Within HSEsol, Ta2WNi (space group P4/mmm) is found to have a V/N of 15 Å^3/atom. Within r2SCAN+SOC, Ru₂CuAl₉ intermetallic (space group P-3m1) is found to have a V/N of 14 Å^3/atom. Zn₂SnSiSb₂P₂ (space group P1) was studied in MS-B86bl, where its V/N equals 25 Å^3/atom. Sr3Al2As3P (space group C2) (+1.2% uniaxial strain along [100]) was studied in BEEF-vdW, where its V/N equals 27 Å^3/atom. Within TPSS, LiScPtSn intermetallic (space group F-43m) is found to have a V/N of 17 Å^3/atom. Within MACE-MPA-0 (machine-learned potential), Ta₄ZrNbC₂N₄ (space group Cm) is found to have a V/N of 12 Å^3/atom. SnSiAs₂ (space group I-42d) was studied in LDA, where its V/N equals 23 Å^3/atom. Within PET-OMat-S (machine-learned potential), barium calcium molybdenum oxide (BaCaMo₂O₈) (space group I-4) is found to have a V/N of 15 Å^3/atom. D019 MoIr₃ (-0.75% biaxial strain parallel to (0001)) was studied in r2SCAN-L, where its V/N equals 15 Å^3/atom. Measurements on unstrained MoIr3 (P63/mmc) find a volume of 14.29 Å³/atom (diffraction). InAl₃P₂Sb₂ (space group R3m) was studied in GGA-PBEsol, where its V/N equals 26 Å^3/atom. Within MACE-MPA-0 (machine-learned potential), Y₃Pt₂CuAl₃ intermetallic (space group P-62m) is found to have a V/N of 20 Å^3/atom. Within MACE-MPA-0 (machine-learned potential), yttrium lutetium niobium oxide (YLuNb₂O₈) (space group Cm) is found to have a V/N of 16 Å^3/atom. ZnGaSn intermetallic (space group Fmmm) was studied in HSE (remark: doubtful: it relaxed to a cell whose proportions differ from the given one's by over 8%), where its V/N equals 21 Å^3/atom. cubic CaGeO₃ perovskite was studied in MACE-MPA-0 (machine-learned potential), where its V/N equals 11 Å^3/atom. When CaGeO3 (Pnma) is measured, the volume is 10.32 Å³/atom (diffraction). Within PET-OMat-S (machine-learned potential), yttrium manganese zinc carbide (Y₂MnZnC) (space group P4/mmm) is found to have a V/N of 18 Å^3/atom. Within PET-MAD-S 1.6+D3(BJ) (machine-learned potential), potassium thorium tin selenide (K₂ThSnSe₄) (space group P2/m) is found to have a V/N of 31 Å^3/atom. Ca2MgGa3 (space group R-3m) was studied in AM05, where its V/N equals 22 Å^3/atom. Within GGA-PBEsol, Sc4LiMg (space group P-1) is found to have a V/N of 22 Å^3/atom. Hg₂ZnSeTe₂ (space group Imm2) (uniaxially strained by -2.4% along [100]) was studied in Stillinger-Weber (force field), where its V/N equals 30 Å^3/atom. Ra₃Sr₃Se₂O₄ (space group P-1) was studied in GGA-PBEsol, where its V/N equals 27 Å^3/atom. CdPbTeO₆ (space group P312) was studied in GGA-PBEsol, where its V/N equals 13 Å^3/atom. Within r2SCAN+D3(BJ), Au₂Zn₃ intermetallic (space group R-3m) is found to have a V/N of 15 Å^3/atom. calcium mercury zinc sulfide (CaHgZnS₃) (space group P3m1) was studied in PET-OMAD-S+D3(BJ) (machine-learned potential), where its V/N equals 24 Å^3/atom. Within r²SCAN, Rh₃Sn intermetallic (space group I4/mmm) (-3% biaxial strain parallel to (100)) is found to have a V/N of 15 Å^3/atom. potassium calcium cadmium arsenide (KCa₂Cd₂As₃) (space group R-3m) was studied in r²SCAN, where its V/N equals 29 Å^3/atom. hexagonal Mn3Ge (space group P63/mmc) (+2.4% biaxial strain in the (11-20) plane) was studied in r²SCAN, where its V/N equals 15 Å^3/atom. strontium tin telluride (SrSnTe₂) (space group Cm) was studied in LDA, where its V/N equals 33 Å^3/atom. Within r²SCAN, calcium tin nitride (CaSnN₂) (space group I-42d) is found to have a V/N of 16 Å^3/atom. Within r²SCAN, Ti₂Ru intermetallic (space group Cmcm) is found to have a V/N of 15 Å^3/atom. Within PET-OMat-S (machine-learned potential), rubidium tantalum fluoride (RbTaF₃) (space group Pm-3m) is found to have a V/N of 17 Å^3/atom. Within PET-OMat-S (machine-learned potential), LaIr₂GeSi (space group I4mm) is found to have a V/N of 18 Å^3/atom. Within GFN1-xTB (tight binding), zinc-blende BP is found to have a V/N of 12 Å^3/atom. Experiment gives it a volume of 11.68 Å³/atom (diffraction).